{"compound": "intermetallic Ti4NiBi2", "space_group": "I4/mcm", "method": "PBE", "largest atomic spin magnetic moment [μ_B]": 0.000}
{"compound": "manganese aluminum oxide (Mn3Al2O6)", "space_group": "Cm", "method": "r²SCAN", "largest atomic spin magnetic moment [μ_B]": 4.350}
{"compound": "gamma-HMnO2", "space_group": "P21/c", "method": "mBJ", "largest atomic spin magnetic moment [μ_B]": 3.591}
{"compound": "Ni2BaP2O8", "space_group": "R-3", "method": "PBE+U", "largest atomic spin magnetic moment [μ_B]": 1.800, "lab value": "ordered moment = 2 μB (for Ni, 4.2 K, neutron diffraction)"}
{"compound": "zinc chromite", "space_group": "I41/amd", "method": "r²SCAN", "largest atomic spin magnetic moment [μ_B]": 2.860}
{"compound": "lanthanum iron oxide (LaFe7O12)", "space_group": "Im-3", "method": "PBE+U", "largest atomic spin magnetic moment [μ_B]": 4.280}
{"compound": "CCoTS", "space_group": "Fmm2", "method": "LDA", "largest atomic spin magnetic moment [μ_B]": 1.706}
{"compound": "Fe6PbO8", "space_group": "I4/mmm", "method": "r²SCAN", "largest atomic spin magnetic moment [μ_B]": 3.660}
{"compound": "MgVPCl", "space_group": "P4/mmm", "system": "on the lattice of MgVPBr", "method": "revPBE", "largest atomic spin magnetic moment [μ_B]": 2.617}
{"compound": "FePO4", "space_group": "Cmcm", "method": "HSE06", "largest atomic spin magnetic moment [μ_B]": 4.285, "lab value": "FePO4 (Pnma): ordered moment = 4.15 μB (for Fe, at 2 K, by neutron diffraction, on a powder)"}
{"compound": "intermetallic GdZnTl", "space_group": "P63/mmc", "system": "-0.8% isotropic strain within the (0001) plane", "method": "PBEsol", "largest atomic spin magnetic moment [μ_B]": 6.874, "mean in-plane normal stress in the tension-positive convention [GPa]": -1.116}
{"compound": "calcium titanium manganese oxide (Ca2TiMnO6)", "space_group": "P4/mmm", "method": "PBEsol", "remark": "not the ground state", "largest atomic spin magnetic moment [μ_B]": 2.568}
{"compound": "Cr2Te3", "space_group": "R-3", "system": "+3.6% uniaxial strain along [0001]", "method": "LDA", "largest atomic spin magnetic moment [μ_B]": 2.514, "E_strained − E_unstrained [meV/atom]": 4.079, "uniaxial stress σ (positive in tension) [GPa]": 1.688, "lab value": "unstrained Cr2Te3 (P-31c): ordered moment = 2.1 μB (for Cr, neutron diffraction)"}
{"compound": "silver gallium vanadium telluride (Ag2GaVTe4)", "space_group": "I-4", "method": "BLYP", "largest atomic spin magnetic moment [μ_B]": 2.071}
{"compound": "CuPb2TeO6", "space_group": "I4/m", "method": "PBEsol", "largest atomic spin magnetic moment [μ_B]": 0.587}
{"compound": "rutile-type nickel(II) fluoride", "method": "PBEsol+U", "largest atomic spin magnetic moment [μ_B]": 1.811, "lab value": "ordered moment = 1.99 μB (rutile, powder, for Ni, neutron diffraction)"}
{"compound": "InGaCuO4", "space_group": "R3m", "method": "PBEsol", "largest atomic spin magnetic moment [μ_B]": 0.627, "N(E_F) [states/eV per atom]": 0.422, "spin polarization near the Fermi level [%]": -96.37}
{"compound": "CeO", "space_group": "R3m", "system": "at 6 GPa", "method": "PBE+D3(BJ)", "remark": "not the ground state", "largest atomic spin magnetic moment [μ_B]": 0.617}
{"compound": "titanium vanadium oxide (TiVO3)", "space_group": "R3c", "system": "at p = 5 GPa", "method": "PBEsol", "remark": "doubtful", "largest atomic spin magnetic moment [μ_B]": 0.974}
{"compound": "intermetallic PdFe", "space_group": "Pm-3m", "method": "PBE", "remark": "not the ground state", "largest atomic spin magnetic moment [μ_B]": 3.090, "lab value": "PdFe (P4/mmm): ordered moment = 3.01 μB (for Fe, extrapolated from room temperature to 0 K, by neutron diffraction)"}
{"compound": "CoNa5SO2", "space_group": "P4/mmm", "system": "-1.5% biaxial (001) strain at constant perpendicular cell length", "method": "vdW-DF-cx", "largest atomic spin magnetic moment [μ_B]": 1.698}
{"compound": "half-Heusler NiErSb", "space_group": "F-43m", "method": "HSE06", "largest atomic spin magnetic moment [μ_B]": 3.016}
{"compound": "TiMn3O6", "space_group": "R3", "method": "r²SCAN", "largest atomic spin magnetic moment [μ_B]": 4.287}
{"compound": "CuRh2O4", "space_group": "Fd-3m", "method": "PBEsol", "largest atomic spin magnetic moment [μ_B]": 0.207, "lab value": "CuRh2O4 (tetragonally distorted spinel, I41/amd): ordered moment = 0.56 μB (powder, for Cu, 4 K, neutron scattering)"}
{"compound": "CdMnTe2", "space_group": "Cm", "system": "+3% uniaxial strain along [100]", "method": "PBE", "largest atomic spin magnetic moment [μ_B]": 4.169, "E_strained − E_unstrained [meV/atom]": 3.576, "uniaxial stress σ (positive in tension) [GPa]": 1.129}
{"compound": "copper manganese fluoride (CuMnF5)", "space_group": "P21/c", "method": "PBE+U", "largest atomic spin magnetic moment [μ_B]": 3.930}
{"compound": "iron lanthanum bismuth oxide (FeLa2BiO6)", "space_group": "R-3", "system": "[1-100] axis strained uniaxially by -0.8%", "method": "PBEsol", "largest atomic spin magnetic moment [μ_B]": 3.742, "E_strained − E_unstrained [meV/atom]": 0.421, "uniaxial stress σ (positive in tension) [GPa]": -1.137}
{"compound": "Mn2PBr", "space_group": "P3m1", "system": "in the unit cell of Mn2PI", "method": "r²SCAN", "largest atomic spin magnetic moment [μ_B]": 4.113}
{"compound": "Mn3Li2SeO8", "space_group": "R-3m", "method": "r²SCAN", "largest atomic spin magnetic moment [μ_B]": 3.950}
{"compound": "manganese tantalum silicide (Mn2TaSi2)", "space_group": "Pbcm", "method": "PBE", "largest atomic spin magnetic moment [μ_B]": 1.640}
{"compound": "intermetallic LuHfCr7", "space_group": "R-3m", "method": "PBE", "largest atomic spin magnetic moment [μ_B]": 0.000}
{"compound": "Y2MnNiO6", "space_group": "P-6m2", "method": "HSE06", "largest atomic spin magnetic moment [μ_B]": 3.184, "lab value": "Y2MnNiO6 (P21/c): ordered moment = 3.12 μB (for Mn, 10 K, neutron powder diffraction)"}